Calculated properties

Crystal & Symmetry & System & lab value & Method & Result \\
\hline
InGaPAs & Pmm2 & - & - & DFT (PBE) & lattice constant a 4.110 Å; unit-cell edge length b 4.138 Å; c-axis length 5.886 Å; ρ$_{calc}$ 4.817 g/cm^3; mean nearest-neighbor separation 2.486 Å \\
MgZn$_{3}$O$_{4}$ & Pc & - & - & r2SCAN meta-GGA & lattice constant a 6.119 Å; unit-cell edge length b 5.622 Å; c-axis length 6.136 Å; ρ$_{calc}$ 4.982 g/cm^3; mean nearest-neighbor separation 1.966 Å; interaxial angle β in the conventional cell 116.1 degrees \\
Ta$_{2}$WMo$_{2}$ & Fmmm & +1.5% biaxial strain in the (001) plane & - & DFT (PBEsol) & lattice constant a 3.222 Å; unit-cell edge length b 4.635 Å; c-axis length 22.12 Å; ρ$_{calc}$ 14.83 g/cm^3; mean nearest-neighbor separation 2.703 Å; min. W–1NN distance 2.677 Å \\
RhMn$_{3}$O$_{6}$ & P2$_{1}$/c & - & - & PBE+U & lattice constant a 5.088 Å; unit-cell edge length b 5.243 Å; c-axis length 9.497 Å; interaxial angle β in the conventional cell 122.0 degrees \\
Sc$_{3}$In$_{2}$N$_{5}$ & I4/mmm & +2.25% uniaxial strain along [001] & - & DFT (PBE) & lattice constant a 3.225 Å; c-axis length 23.68 Å; ρ$_{calc}$ 5.860 g/cm^3; mean nearest-neighbor separation 2.264 Å; min. Sc–1NN distance 2.240 Å; longest Sc bond length in the first coordination shell 2.388 Å \\
CsK$_{3}$Mn$_{2}$F$_{12}$ & P$\bar{4}$m2 & - & - & PBE+U & lattice constant a 6.092 Å; c-axis length 8.583 Å \\
wurtzite AlN & P63mc & - & a = 3.114, c = 4.986 Å (2H), density 3.3 g/cm³ (ceramic, AlN > 97%) & DFT (PBEsol) & lattice constant a 3.115 Å; c-axis length 4.989 Å; ρ$_{calc}$ 3.248 g/cm^3; mean nearest-neighbor separation 1.893 Å \\
Y$_{3}$Ni$_{4}$Ge$_{4}$ & Immm & - & - & DFT (PBE) & lattice constant a 4.088 Å; unit-cell edge length b 6.725 Å; c-axis length 13.52 Å \\
α-beryllium chloride & Ibam & +3.6% biaxial strain in the (001) plane & BeCl2 (Ibam): a = 5.285, b = 9.807, c = 5.227 Å (diffraction, on the paper's own axes); unstrained BeCl2 (orthorhombic, Ibam): density 1.899 g/cm³ (298 K) & r²SCAN+D3(BJ) & lattice constant a 5.365 Å; unit-cell edge length b 10.09 Å; c-axis length 5.187 Å; ρ$_{calc}$ 1.891 g/cm^3; mean nearest-neighbor separation 2.027 Å; min. Cl–1NN distance 2.027 Å \\
YScAl$_{2}$N$_{4}$ & Pmm2 & Pmm2 order with 46% unlike pairs & - & DFT (PBEsol) & lattice constant a 3.059 Å; unit-cell edge length b 4.542 Å; c-axis length 6.140 Å; ρ$_{calc}$ 4.747 g/cm^3; mean nearest-neighbor separation 2.100 Å \\
CHfSiO$_{6}$ & P1 & +1% biaxial strain in the (100) plane & - & DFT (PBEsol) & lattice constant a 4.304 Å; unit-cell edge length b 5.085 Å; c-axis length 5.313 Å; ρ$_{calc}$ 4.859 g/cm^3; mean nearest-neighbor separation 1.523 Å; min. C–1NN distance 1.328 Å \\
AuCu$_{3}$O$_{8}$ & Amm2 & at 8 GPa & - & PBE+D3(BJ) & lattice constant a 8.627 Å; unit-cell edge length b 2.904 Å; c-axis length 9.374 Å; ρ$_{calc}$ 7.291 g/cm^3; mean nearest-neighbor separation 1.915 Å; volumetric strain -10.89 % \\